Computed values

When Zn2STe [R3m] (+3.6% shear strain between [0001] and [1-100]) is calculated with Stillinger-Weber (force field) (remark: without LO-TO splitting), the highest phonon wavenumber at q = 0 (without LO–TO splitting) is 448 cm^-1. When Cu2TlAlTe4 [I-42m] is calculated with DFT-PBEsol (remark: without LO-TO splitting), the highest phonon wavenumber at q = 0 (without LO–TO splitting) is 325 cm^-1. We ran DFT (r2SCAN) on SrNa6F8 [R-3] (remark: without LO-TO splitting) and found that its highest phonon wavenumber at q = 0 (without LO–TO splitting) is 358 cm^-1. When InAl5P4As2 [P3m1] is calculated with DFT (r2SCAN) (remark: without LO-TO splitting), the highest phonon wavenumber at q = 0 (without LO–TO splitting) is 469 cm^-1. When RhSn [P63/mmc] (using the RhBi cell parameters) is calculated with DFT-PBEsol (remark: without LO-TO splitting), the highest phonon wavenumber at q = 0 (without LO–TO splitting) is 177 cm^-1. We ran HSE06+D3(BJ) on InGaTe3 [Cmc21] (+4.5% uniaxial strain along [100], other dimensions held) (remark: without LO-TO splitting) and found that its highest phonon wavenumber at q = 0 (without LO–TO splitting) is 240 cm^-1. We ran DFT-PBEsol on BePbSb2 [I-42d] (remark: without LO-TO splitting) and found that its highest phonon wavenumber at q = 0 (without LO–TO splitting) is 487 cm^-1. When Cd4MgHgSe5Te [Cm] is calculated with PET-OMat-S (machine-learned potential) (remark: without LO-TO splitting), the highest phonon wavenumber at q = 0 (without LO–TO splitting) is 269 cm^-1. When Sr2TeH2 [I4/mmm] is calculated with PET-MAD-S 1.6+D3(BJ) (machine-learned potential) (remark: without LO-TO splitting), the highest phonon wavenumber at q = 0 (without LO–TO splitting) is 951 cm^-1. We ran DFT (LDA) on CaSn2Sb [P4/mmm] (remark: without LO-TO splitting) and found that its highest phonon wavenumber at q = 0 (without LO–TO splitting) is 184 cm^-1. When BaMg2As2O8 [R-3] (at 6 GPa) is calculated with DFT (r2SCAN) (remark: without LO-TO splitting), the highest phonon wavenumber at q = 0 (without LO–TO splitting) is 926 cm^-1. When stannite Cu2ZnSnS4 is calculated with DFT-PBEsol (remark: without LO-TO splitting), the highest phonon wavenumber at q = 0 (without LO–TO splitting) is 343 cm^-1. When Cu2ZnSnS4 (I-4) is measured, the highest zone-centre phonon is 352 cm⁻¹ (single crystal, polarised Raman scattering).